compound  symmetry  system  theory  remark  result  experiment
Li₂AgSbS₄  I-42m  (101) face  r2SCAN  may be polar  surface energy 0.5 J/m²  -
Si₉O₂N₆  P2₁  (001) face  r2SCAN  may be polar  surface energy 1.6 J/m²  -
Ca₂Co₁₇  R-3m  -  r2SCAN  -  net magnetic moment 1.6 μB per atom  -
LaNi₄Si  Cmmm  (201) face, spin-restricted  r2SCAN  -  surface energy 1.7 J/m²  -
Mg₁₀Zn₁₁Al₂Si₂₁P₄₄  C2  -  LAK  -  volume 20 Å³ per atom  -
Mg₂ZnO₃  P-3m1  -  r2SCAN  -  calculated band gap 3.9 eV  -
Li₂BaMgTe₃  C2/m  -  r2SCAN  -  bulk modulus 26 GPa  -
Bi2HgO4  P-1  -  HSE06  -  calculated band gap 3.1 eV  -
LaYSn₆  Fm-3m  -  r2SCAN  -  bulk modulus 61 GPa  -
Ag2ZnF4  Fd-3m  -  r2SCAN  -  formation energy -1.7 eV per atom  -
KNaBi₂Te₄  R-3m  -  HSE06 with spin-orbit coupling  -  calculated band gap 0.8 eV  -
PtAg₂  P-3m1  -  r2SCAN  -  shear modulus 49 GPa; Young's modulus 133 GPa  -
stannite Cu2ZnSiTe4  I-42m  -  HSEsol  -  net magnetic moment 0.0 μB per atom  -
Y₃Ni₄  Cmcm  (010) face  r2SCAN  -  work function 2.5 eV  -
Zr2TcFe  Fm-3m  -  r2SCAN  -  density 8.28 g/cm³; cohesive energy 5.78 eV/atom; states at Fermi level 0.567 per eV per atom  -
KBaCu₃O₆  Cmcm  -  r2SCAN+U  -  net magnetic moment 0.0 μB per atom  -
nickel selenate  Cmcm  -  r2SCAN+U  -  shear modulus 49 GPa; Young's modulus 124 GPa  -
CuTcO₄  Cmcm  -  r2SCAN  -  bulk modulus 43 GPa  -
Mo23Rh4Al3  P4/mmm  -  r2SCAN  -  shear modulus 110 GPa; Young's modulus 289 GPa  -
Cs3TiS3  P-1  -  r2SCAN  -  shear modulus 6 GPa; Young's modulus 15 GPa  -
Zr₅TiNi₆As₅P  P2₁/m  -  r2SCAN  -  bulk modulus 173 GPa  -
Ca2MgTe3  P63/mmc  -  r2SCAN+rVV10  -  bulk modulus 45 GPa  -
Y₇HfB₁₆  P6/mmm  -  r2SCAN  -  volume 12 Å³ per atom  -
Ni₃Al₂Ge₂  R-3m  -  PBEsol  -  density 6.76 g/cm³; energy above competing phases 82 meV/atom; states at Fermi level 0.41 per eV per atom  -
Os₂VAl  Fm-3m  -  r2SCAN  -  density 14.12 g/cm³; cohesive energy 6.70 eV/atom; states at Fermi level 0.165 per eV per atom  -
SrMgZn₃Se₅  P2₁3  -  r2SCAN+rVV10  -  mean surface energy of the equilibrium shape 0.54 J/m²; flatness of the equilibrium shape 1; elongation of the equilibrium shape 1; sphericity of the equilibrium shape 0.96; formation energy of a 5 nm particle -1.066 eV per atom  -
Ni₂SnSb  Pmmn  (101) face  r2SCAN  -  adsorption energy of whole H2 in r2SCAN -0.10 eV  -
Bi(IO₃)₃  P2₁/c  -  r2SCAN  -  volume 16 Å³ per atom  volume 15.37 Å³/atom (diffraction)
BaBi₂O₆  Pnma  -  HSE06  -  calculated band gap 1.6 eV  BaBi2O6 (PbSb2O6 type, P-31m): band gap 1.93 eV
thorium dinitride  C2/m  (201) face  r2SCAN  -  adsorption energy of whole H2 in r2SCAN -0.08 eV  -
Ti4Cd3ZnB7  P-3m1  -  r2SCAN  -  density 6.22 g/cm³; energy above competing phases 28 meV/atom; cohesive energy 5.23 eV/atom; states at Fermi level 0.19 per eV per atom  -
TaPtSi  Pnma  (001) face  r2SCAN  -  surface energy 2.3 J/m²  -